Formula	Space group	Case	Functional	Remark	Result	experiment
Fe2O6PbTi	R3, rhombohedral	-	GGA-PBEsol	doubtful	hole mass (harmonic mean over directions) 2.229 m_e	-
AsBeLi	P4/nmm, tetragonal	-2% uniaxial deformation along [100]	GLLB-SC	-	hole mass (harmonic mean over directions) 0.314 m_e	-
MgCdZnO3	Cm	+0.5% biaxial strain in the (001) plane	GGA-PBEsol	doubtful	hole mass (harmonic mean over directions) 0.598 m_e	-
lanthanum yttrium oxide	P3m1, trigonal	under 10 GPa pressure	PW91	doubtful	hole mass (harmonic mean over directions) 2.322 m_e	-
KO6ScZr2	P4/mmm, tetragonal	-	GGA-PBE	doubtful	hole mass (harmonic mean over directions) 1.280 m_e	-
silicon dioxide	Ima2, orthorhombic	(100) biaxial strain, ε = +1.5%	GGA-PBE	doubtful	hole mass (harmonic mean over directions) 3.853 m_e	-
demicheleite-(Cl) (BiSCl)	Pnma	+1% biaxial strain in the (001) plane, other dimensions held	r²SCAN	-	hole mass (harmonic mean over directions) 0.898 m_e	-
CdTe4Zn3	Cm, monoclinic	under 12 GPa pressure	LDA	-	hole mass (harmonic mean over directions) 0.216 m_e	-
AlGa6N7	C2/m, monoclinic	-	r2SCAN+rVV10	doubtful	hole mass (harmonic mean over directions) 0.717 m_e	-
Br4CMg4	I4/mmm, tetragonal	under 3 GPa pressure	GGA-PBE	doubtful	hole mass (harmonic mean over directions) 0.415 m_e	-
GaIn3P4	R3m, rhombohedral	+3% strain along the [0001] axis, no transverse cell relaxation	GGA-PBEsol	-	hole mass (harmonic mean over directions) 0.092 m_e; energy relative to the unstrained cell 8.754 meV/atom; uniaxial stress, positive in tension 3.876 GPa	-
CdO6Sc2Zn2	R3m, rhombohedral	-	r²SCAN	-	hole mass (harmonic mean over directions) 1.161 m_e	-
scandium niobate	P21/c, monoclinic	-	GGA-PBEsol	-	hole mass (harmonic mean over directions) 0.927 m_e	-
HfO8SiTiZr	P2, monoclinic	-	GGA-PBE	doubtful	hole mass (harmonic mean over directions) 2.852 m_e	-
zirconium(IV) chloride	P2/c, monoclinic	sheared by +0.75% between the [010] and [001] axes	LDA	doubtful	hole mass (harmonic mean over directions) 1.361 m_e	-
CuMnO2	P-1, triclinic	(100) biaxial strain, ε = +2.4%	vdW-DF-cx	-	hole mass (harmonic mean over directions) 1.828 m_e; largest spin moment on one atom 3.495 μB; energy relative to the unstrained cell 8.307 meV/atom; mean in-plane stress, positive in tension 4.984 GPa	unstrained CuMnO2 (triclinic, magnetically ordered, P-1): ordered moment = 3.05 μB (powder, for Mn, earlier neutron diffraction)
W2MoO9	Cmmm	-0.75% uniaxial strain along [001]	BLYP	doubtful: the gap is so narrow that the bands may be inverted	hole mass (harmonic mean over directions) 1.817 m_e	-
Al4Se3S	P3m1	-	LDA	-	hole mass (harmonic mean over directions) 0.431 m_e	-
Mg2O3Zn	Immm, orthorhombic	-	GGA-PBE	doubtful	hole mass (harmonic mean over directions) 2.332 m_e	-
germania	P6422, hexagonal	-	GGA-PBEsol	doubtful	hole mass (harmonic mean over directions) 3.425 m_e	-
cesium calcium hydride	Pm-3m, cubic	ε_biax = +2% in the (111) plane, all other strains zero	r2SCAN+D4	-	hole mass (harmonic mean over directions) 0.988 m_e; energy relative to the unstrained cell 2.994 meV/atom; mean in-plane stress, positive in tension 1.194 GPa	-
In4N8Sc3Y	P3m1, trigonal	(11-20) biaxial strain, ε = -2%	GGA-PBEsol	doubtful	hole mass (harmonic mean over directions) 3.368 m_e	-
Al4BInN6	P3m1, trigonal	-	GLLB-SC	-	hole mass (harmonic mean over directions) 0.847 m_e	-
C6Si5Sn	P3m1, trigonal	-	GGA-PBEsol	-	hole mass (harmonic mean over directions) 0.598 m_e; shear modulus (Hill average) 156.9 GPa; Young's modulus (Hill average) 373.9 GPa; elastic constant C11 428.3 GPa; elastic constant C12 106.1 GPa	-
NaBrF	I4/mmm	-	optB88-vdW	-	hole mass (harmonic mean over directions) 1.043 m_e	-
Cd5Se4Te	I-4m2	-	GGA-PBE	-	hole mass (harmonic mean over directions) 0.147 m_e	-
InBN2	Cm	-	GGA-PBE	-	hole mass (harmonic mean over directions) 0.351 m_e	-
AlN3Sc2	Immm, orthorhombic	(001) biaxial strain, ε = -3%	r2SCAN+rVV10	-	hole mass (harmonic mean over directions) 0.401 m_e; energy relative to the unstrained cell 32.84 meV/atom; mean in-plane stress, positive in tension -17.37 GPa	-
GeO6Ti2	C2, monoclinic	-	GGA-PBE	doubtful	hole mass (harmonic mean over directions) 2.623 m_e	-
AlGaSb2	Pm, monoclinic	+0.8% uniaxial deformation along [010]	GGA-PBEsol	-	hole mass (harmonic mean over directions) 0.093 m_e; energy relative to the unstrained cell 0.438 meV/atom; uniaxial stress, positive in tension 0.629 GPa	-
In6P3As2Sb	P-4m2	at 6 GPa	GGA-PBEsol	doubtful: the gap is so narrow that the bands may be inverted	hole mass (harmonic mean over directions) 0.073 m_e	-
AlAs4GaIn2	P-42m, tetragonal	-0.8% uniaxial deformation along [001]	r²SCAN	-	hole mass (harmonic mean over directions) 0.124 m_e; energy relative to the unstrained cell 0.352 meV/atom; uniaxial stress, positive in tension -0.517 GPa	-